Computed values

C<sub>22</sub>H<sub>12</sub>N<sub>2</sub>O<sub>2</sub>S [P-1], pressure: 1 GPa / r2SCAN+D3(BJ) (remark: doubtful) / harmonic mean of the directional hole effective masses: 5.455 mₑ
Bi<sub>2</sub>O<sub>2</sub>Se (bismuth oxyselenide) [I4/mmm] / HLE17 / harmonic mean of the directional hole effective masses: 0.569 mₑ [experimental value: hole mass 2.41 m_e (single crystal, longitudinal, ARPES)]
As<sub>2</sub>BaCa<sub>2</sub>OSr [I4mm] / AK13 / harmonic mean of the directional hole effective masses: 0.480 mₑ
NaNbO<sub>3</sub> (sodium niobate) [Pm-3m], pressure: 4 GPa / r2SCAN+D3(BJ) (remark: doubtful) / harmonic mean of the directional hole effective masses: 1.557 mₑ
Ge<sub>3</sub>Mg<sub>4</sub>Se<sub>5</sub>Te<sub>2</sub> [R3m], -3% biaxial strain parallel to (0001), zero out-of-plane strain / PBEsol / harmonic mean of the directional hole effective masses: 0.721 mₑ / strain-induced change in total energy: 19.80 meV/atom / direction-averaged in-plane stress σ<sub>ip</sub> (positive for tension): -4.986 GPa
CrNa<sub>3</sub>O<sub>8</sub> [I-42m] / PBEsol (remark: doubtful) / harmonic mean of the directional hole effective masses: 3.198 mₑ
BaYCuS2Te [Cmcm], on the lattice of BaLaCuS2Te / PBEsol (remark: doubtful) / harmonic mean of the directional hole effective masses: 0.448 mₑ
scheelite-type barium tungstate [I4<sub>1</sub>/a] / PBEsol (remark: doubtful) / harmonic mean of the directional hole effective masses: 2.849 mₑ
N<sub>2</sub>OZr<sub>2</sub> [I4/mmm], biaxial ε<sub>∥</sub> = +3%, (100) plane / PBEsol (remark: doubtful) / harmonic mean of the directional hole effective masses: 0.802 mₑ
AgZnPS2O2 [C2] / LAK / harmonic mean of the directional hole effective masses: 0.930 mₑ
SeO3 [Cmcm] / r2SCAN+D3(BJ) (remark: doubtful) / harmonic mean of the directional hole effective masses: 3.287 mₑ
C10H14O4Pt [P-1], -1% biaxial strain in the (001) plane / r2SCAN+rVV10 (remark: doubtful) / harmonic mean of the directional hole effective masses: 2.004 mₑ
C<sub>6</sub>HF<sub>5</sub>O [Cc], -3% [100] uniaxial strain, lateral dimensions fixed / r2SCAN+D3(BJ)-ATM (remark: doubtful) / harmonic mean of the directional hole effective masses: 7.403 mₑ
W4S3Se5 [Pm], +1.6% biaxial strain in the (001) plane / GFN1-xTB (tight binding) / harmonic mean of the directional hole effective masses: 0.651 mₑ / strain-induced change in total energy: 6.008 meV/atom / direction-averaged in-plane stress σ<sub>ip</sub> (positive for tension): 3.235 GPa
C<sub>6</sub>H<sub>16</sub>O<sub>14</sub> [P-1], pressure: 0.5 GPa / rVV10 / harmonic mean of the directional hole effective masses: 1.868 mₑ
ordered AlP<sub>0.2</sub>Sb<sub>0.8</sub> [R3m], biaxial ε<sub>∥</sub> = +1%, (0001) plane / r2SCAN+rVV10 / harmonic mean of the directional hole effective masses: 0.224 mₑ